HSE06 predicts that a (100)-oriented surface of FeRuLaP2 [No. 119] (film thickness 7.8 Å) (remark: doubtful: it includes the strain energy of another functional's geometry) has a specific surface energy of 1.78 J m⁻².
HSE06 predicts that gallium-site cobalt (CoGa) in orthorhombic lanthanum gallate (1/8 substitution) (remark: doubtful: the run may have ended in a false, metastable or unconverged electronic or spin state) has a theoretical largest E_g near the Fermi energy of 2.934 eV. As measured, undoped LaGaO3 (Pnma) has a band gap of 4.4 eV.
r²SCAN gives a (10-10)-oriented surface of GaNi4Zr2Sb [No. 164] (film thickness 7.1 Å) a D(E) averaged from about 0.2 eV below to about 0.2 eV above E_F of 0.745 states/eV per atom.
vdW-DF2 gives iron-site manganese (MnFe) in WNi2Fe [No. 123] (dopant: Mn, 12.5%) a D(E) averaged from about 0.4 eV below to about 0.4 eV above E_F of 0.768 states/eV per atom.
r²SCAN predicts that a neutral Cd interstitial in CsCd4P3 [P4/mmm] (32-atom cell, from the pure elements) has an energy of formation of 2.35 eV.
BEEF-vdW predicts that the (100) surface of PdAuAg [C2] (4.6 Å film) has a D(E) averaged from about 0.2 eV below to about 0.2 eV above E_F of 0.418 states/eV per atom.
PBEsol predicts that Ga4Al2PBi3Sb2 [P1] has an E_form of -0.02 eV per atom.
HSE06+D3 gives a two-dimensional crystal of scandium iodide [No. 148] (number of layers: 1) an ionization potential (IP) of 6.92 eV.
HSE06 gives the (110) surface of K2LiInAs2 [Cmce] (9.9 Å film) an electron affinity (EA) of 2.48 eV.
r²SCAN predicts that oxygen-site fluorine (F_O) (next to 2 Cu and 1 V) in V2Cu2MgO8 [No. 12] (1/16 substitution) (remark: not the ground state) has a D(E) averaged from about 0.4 eV below to about 0.4 eV above E_F of 0.192 states/eV per atom, a spin polarization ratio near the Fermi energy of -89.62 %, a total spin magnetic moment of the cell of 3 Bohr magnetons and a maximum spin magnetic moment on a single atom of 0.625 Bohr magnetons.
HSE06 predicts that HgIr3La2 [No. 166] has a mean atomic volume of 20.0 Å³ per atom.
r²SCAN predicts that a neutral selenium-site vacancy (v_Se) (next to 2 V) in VCsSe3 [No. 20] (vs. pure elements, 40 atoms/cell) has an energy of formation of -0.08 eV.
r²SCAN predicts that a (10-10)-oriented surface of In2Mg [No. 189] (film thickness 4.8 Å) has a workfunction of 3.79 eV.
r²SCAN predicts that a (001)-oriented surface of Rh2B [No. 58] (film thickness 4.7 Å) has a specific surface energy of 2.73 J m⁻².
PBEsol gives niobium-site cerium (CeNb) in layered lithium niobite (1/8 substitution) a substitution energy E_sub of 1.94 eV.
r2SCAN+rVV10 predicts that a neutral Ti vacancy (13-fold site) in Ti4CoPd [P4/mmm] (24-atom cell) has a D(E) averaged from about 0.4 eV below to about 0.4 eV above E_F of 0.777 states/eV per atom, a spin polarization ratio near the Fermi energy of 0.00 %, a total spin magnetic moment of the cell of 6.017 Bohr magnetons and a maximum spin magnetic moment on a single atom of 1.208 Bohr magnetons.